{"compound": "Mg3HgO4", "space_group": "Pmn21", "system": "(010) surface", "method": "r2SCAN+rVV10", "E_surf [J/m²]": 1.18}
{"compound": "BaCo2(AsO4)2", "space_group": "R-3, #148", "method": "r2SCAN+U", "remark": "the magnetic order is undecided", "largest site-resolved magnetic moment [Bohr magnetons]": 2.62, "magnetization [T]": 0.41, "FM stabilisation energy against the most favourable competing order [meV per magnetic atom]": 0.0, "expt.": "ordered moment 2.5 μB (single crystal, for Co, 1.8 K, VSM)"}
{"compound": "Ba4Ta2O9", "space_group": "P63/m", "system": "(10-14) surface", "method": "r2SCAN meta-GGA", "E_surf [J/m²]": 0.74}
{"compound": "TbScTe", "space_group": "P4/nmm", "system": "(101) surface", "method": "r2SCAN+rVV10", "E_surf [J/m²]": 1.15}
{"compound": "Ag2SnTeSe2(100) slab", "space_group": "Cmc2_1, #36", "method": "r2SCAN+rVV10", "E_surf [J/m²]": 0.28}
{"compound": "PrRh6Ge4", "space_group": "P-6m2", "method": "r2SCAN meta-GGA", "shear modulus G [GPa]": 84, "Young's modulus E [GPa]": 220}
{"compound": "zeta-phase Ta4C3", "method": "Ziman's formula (on r2SCAN's electron-phonon coupling, with PBEsol's spin-orbit correction)", "temperature coefficient of the phonon-limited resistivity at room temperature (r2SCAN, with any spin-orbit correction) [% per K]": 0.418}
{"compound": "Hg2Tl7", "space_group": "P-3m1, #164", "method": "r2SCAN meta-GGA", "theoretical E_g [eV]": 0.00}
{"compound": "HfSnO4", "space_group": "P2/c, #13", "system": "temperature: 300", "method": "r2SCAN meta-GGA", "maximum directional lattice thermal conductivity at room temperature from the Boltzmann transport equation with r2SCAN [W m-1 K-1]": 18.12, "average LTC at room temperature excluding isotope scattering, from r2SCAN Boltzmann transport calculations [W m-1 K-1]": 16.01, "r2SCAN BTE 4ph share of heat-carrying phonon scattering at room temperature [%]": 2.7, "mean free path above which phonons carry half of the heat at room temperature (Boltzmann transport, r²SCAN) [nm]": 74.3, "κ_ph,a (300 K, r2SCAN BTE) [W m-1 K-1]": 16.76, "lattice thermal conductivity along the b axis at room temperature (BTE, r2SCAN) [W m-1 K-1]": 12.79}
{"compound": "RbNi4As3", "space_group": "P4/mmm, #123", "method": "GGA-PBEsol", "cell volume per atom [Å3/atom]": 17.6}
{"compound": "TaMnPd6(001) slab", "space_group": "P4/mmm, #123", "method": "r2SCAN meta-GGA", "E_surf [J/m²]": 1.48}
{"compound": "Nb3C2", "space_group": "R-3m, #166", "method": "r2SCAN+rVV10", "compression modulus [GPa]": 255}
{"compound": "InGeSe", "space_group": "R-3m", "method": "HSE06 with spin-orbit coupling", "n-region electron density-of-states mass m_de [m0]": 0.14, "theoretical smallest vertical gap relative to the band gap E_g [eV]": 0.00}
{"compound": "Ba6ThO8", "space_group": "Fm-3m, #225", "system": "temperature: 300, mass of: Ba, mass: 16.0", "method": "Boltzmann equation in r2SCAN, with Ba's mass set to 16", "Tr(κ_ph)/3 at room temperature from the phonon Boltzmann equation at the r2SCAN level, with one atomic species assigned a different mass [W m-1 K-1]": 2.53, "maximum directional κ_L at room temperature from the r2SCAN phonon Boltzmann transport equation with one element's mass modified [W m-1 K-1]": 2.53, "lowest directional κ_L at room temperature (r2SCAN, phonon BTE, mass of one element altered) [W m-1 K-1]": 2.53, "r2SCAN-BTE phonon thermal conductivity anisotropy factor (highest/lowest direction) at room temperature after changing the atomic mass of one element": 1.00, "r2SCAN BTE isotope-pure κ_ph at room temperature, averaged over directions, with one element assigned a different mass [W m-1 K-1]": 2.53, "average phonon linewidth-to-frequency ratio at room temperature from the r2SCAN Boltzmann transport equation with the mass of one element modified [%]": 7.25}
{"compound": "Co2Ni3", "space_group": "I4/mmm, #139", "method": "r2SCAN meta-GGA", "enthalpy of formation [eV/atom]": -0.01}
{"compound": "Pt3Te2", "space_group": "Cmcm, #63", "method": "r2SCAN meta-GGA", "ratio of the two largest principal plasma energies (smaller/larger)": 0.95, "solar absorptance of a flat surface [%]": 37, "visible light transmittance of a film 10 nm thick [%]": 24, "plasmonic quality factor −ε_1/ε_2 at 633 nm": 0.37, "633 nm reflectivity [%]": 63, "ΔR between polarizations at 633 nm [points]": 10}
{"compound": "Cu6TaNbS8", "space_group": "P-4m2, #115", "method": "Boltzmann equation in r2SCAN", "proportion of κ_L due to wave-like phonon tunnelling at room temperature (Boltzmann equation, r2SCAN) [%]": 2.79, "κ_L anisotropy (max/min) at room temperature from the r²SCAN phonon BTE": 1.03, "lowest directional κ_L at room temperature (r2SCAN, phonon BTE) [W m-1 K-1]": 4.03, "mean phonon Γ/ω (r2SCAN, 300 K) [%]": 2.3, "Tr(κ_L)/3 (r2SCAN, T = 300 K) [W m-1 K-1]": 4.07}
{"compound": "GaSiO3", "space_group": "C2/c, #15", "method": "r2SCANh, of the electrons alone, at long wavelengths", "double refraction": 0.036, "index of refraction": 1.627}
{"compound": "KAg3In2", "space_group": "Cmcm, #63", "method": "r2SCAN meta-GGA", "mass per unit volume [g/cc]": 6.39, "energy relative to competing phases [meV/atom]": 43, "E_coh [eV/atom]": 2.47, "electronic DOS g(E_F) [per eV per atom]": 0.24}
{"compound": "Ag2GaAlTe4", "space_group": "I-4, #82", "method": "r2SCAN+rVV10", "mass per unit volume [g/cc]": 5.66, "energy relative to competing phases [meV/atom]": 1, "E_coh [eV/atom]": 3.24}
{"compound": "CeHf7O16", "space_group": "P1", "system": "(101) surface", "method": "r2SCAN+rVV10", "remark": "may be polar", "E_surf [J/m²]": 1.64}
{"compound": "BaZn2O3(010) slab", "space_group": "Immm, #71", "method": "GGA-PBEsol", "E_surf [J/m²]": 0.75}
{"compound": "Cs2Mg3SnP4(001) slab", "space_group": "Ibam, #72", "method": "r2SCAN meta-GGA", "remark": "may be polar", "E_surf [J/m²]": 0.78}
{"compound": "HfZrN2", "space_group": "R-3m", "method": "r2SCAN, with independent particles", "imaginary refractive index k of the film at 365 nm": 0.79, "optical constant n of the film at a wavelength of 365 nm": 0.80}
{"compound": "Li6Au3Tl", "space_group": "P2_1/m, #11", "system": "wavelength: 1240, thickness: 10", "method": "r2SCAN, from the optical spectrum", "plasma frequency ω_p of the free electrons [eV]": 3.71}
{"compound": "Sc2RhIn", "space_group": "P4/mmm", "method": "r2SCAN+rVV10, for the best-conducting or the mean polarisation", "remark": "above a zero of ε1 at 0.96 eV that is too damped to count", "energy of the lowest-lying plasmon mode for the most conducting or the mean polarization [eV]": 12.54}
{"compound": "Hg8Se7S", "space_group": "F-43m, #216", "method": "HSE06 hybrid DFT", "net magnetic moment μ [Bohr magnetons per atom]": 0.00}
{"compound": "KLiZn3O4", "space_group": "Cm", "method": "HSE06 hybrid DFT", "theoretical E_g [eV]": 3.35}
{"compound": "Y2CuGe3(11-20) slab", "space_group": "P6/mmm, #191", "method": "r2SCAN+rVV10", "workfunction [eV]": 3.97}
{"compound": "K2HfF6", "space_group": "C2/c", "method": "r2SCAN0", "theoretical E_g [eV]": 10.05}
{"compound": "ThNiAl", "space_group": "P-62m, #189", "method": "r2SCAN meta-GGA", "net magnetic moment μ [Bohr magnetons per atom]": 0.00}
{"compound": "MgCd7O8", "space_group": "P3m1, #156", "method": "Boltzmann equation in the hybrid HSE06", "κ_ph anisotropy ratio (max/min, 300 K, HSE06-BTE)": 1.25, "lattice thermal conductivity along the least conductive direction at room temperature (BTE, HSE06) [W m-1 K-1]": 9.34, "average fractional linewidth Γ/ω at room temperature from the HSE06 phonon BTE [%]": 1.30, "average lattice thermal conductivity at room temperature (HSE06) [W m-1 K-1]": 10.1}